DFT results

LDA run on BAlNSb (space group Pmm2), at a pressure of 6 GPa finished: computed energy gap = 0.00 eV
MACE-MPA-0 (machine-learned potential) run on ScP (space group P63mc), on the lattice of InP finished: single-crystal elastic constant C44 = 18.09 GPa
LDA run on barium vanadium sulfide (BaVS3) (space group P6_3/mmc) finished: mean atomic volume = 20.1 A^3/atom; vs measured: volume = 21.97 Å³/atom (diffraction)
PBEsol+D3 run on CaSe2 (space group I4/mmm), +2% uniaxial strain along [001] finished: lowest ω_opt(Γ) (< 0 if imaginary) = 11.77 cm⁻¹
PBE0 run on ordered Hf0.5Ti0.5O2 (space group P-4m2), at a pressure of 5 GPa finished: computed smallest direct gap = 4.657 eV
LDA run on ordered Mg0.5Zn0.5 (space group P-6m2), +0.75% (0001) biaxial strain finished: lattice strain perpendicular to the (0001) planes = -0.338 %
PBE run on Sr2TiNbO6 (space group P4/mmm), in the unit cell of Sr2HfNbO6 finished: average nearest-neighbor distance = 2.203 Å, ⟨d⟩ from the Ti site to its 6 NNs = 2.055 Å
EAM (force field) run on Fe4Ni (space group Fmmm), (001) in-plane biaxial strain of -1.5%, no out-of-plane cell relaxation finished: strain energy = 7.362 meV/atom, average of the two in-plane principal stresses (tension taken as positive) = -6.964 GPa
PBE run on Cd4S3Se (space group P3m1), -1.5% biaxial strain in the (0001) plane, other dimensions held finished: average nearest-neighbor distance = 2.560 Å, smallest first-neighbour distance of selenium = 2.623 Å, longest Se–neighbour distance in the first coordination sphere = 2.661 Å
LDA run on MoReS4 (space group P-3m1) finished: D(E) averaged from about 0.4 eV below to about 0.4 eV above E_F = 0.447 states/eV per atom
RPBE run on Ba3Ti2SnO9 (space group Cmmm) finished: E_form = -2.72 eV/atom
PET-OMat-S (machine-learned potential) run on Ni3Cu (space group P-6m2) finished: E_form = 0.04 eV/atom
HSE06 run on Al3P2Sb (space group P3m1) finished: computed energy gap = 0.89 eV
PBE0@PBE run on SnTeO4 (space group Cmmm) finished: computed energy gap = 2.12 eV
CHGNet 0.3.0 (machine-learned potential) run on ordered W0.5Mo0.5 (space group Cmmm) finished: lowest ω_opt(Γ) (< 0 if imaginary) = 80.12 cm⁻¹
PBEsol run on InNaO (space group P4/mmm) finished: mean atomic volume = 16.6 A^3/atom
r2SCAN run on WSeTe, freestanding sheet, both in-plane lattice constants changed by +2.4% finished: computed smallest direct gap = 1.114 eV
r²SCAN+D3(BJ) run on MgZn3S4 (space group P3m1), -0.75% biaxial strain in the (0001) plane finished: lowest ω_opt(Γ) (< 0 if imaginary) = 52.06 cm⁻¹
PET-MAD-S 1.6 (machine-learned potential) run on PdAu2Sn2Sb (space group P-4m2) finished: mean atomic volume = 23.2 A^3/atom
PBE run on HfZrNb2O8 (space group P2/m), +0.8% axial strain in the [001] direction finished: longest Nb–neighbour distance in the first coordination sphere = 2.182 Å, ⟨ε_⊥⟩ = -0.305 %
PBEsol run on B2 MgAg (space group Pm-3m), +1.5% biaxial strain in the (111) plane, other dimensions held finished: D(E) averaged from about 0.2 eV below to about 0.2 eV above E_F = 0.291 states/eV per atom, average v_F = 12.80 10⁵ m/s, strain energy = 4.458 meV/atom, average of the two in-plane principal stresses (tension taken as positive) = 2.606 GPa
r²SCAN+D3(BJ) run on Cs3HI2 (space group P4/mmm) finished: CBM effective mass = 0.80 mₑ
CHGNet 0.3.0 (machine-learned potential) run on diplatinum silicide (Pt2Si) (space group I4/mmm), +0.5% axial strain in the [001] direction (remark: doubtful) finished: strain energy = 0.082 meV/atom, uniaxial normal stress (compression negative) = 0.352 GPa
PBEsol run on InGaAl2N4 (space group I-4), at a pressure of 10 GPa finished: lowest ω_opt(Γ) (< 0 if imaginary) = 175.1 cm⁻¹, mean electronic dielectric constant ε_∞ = 5.500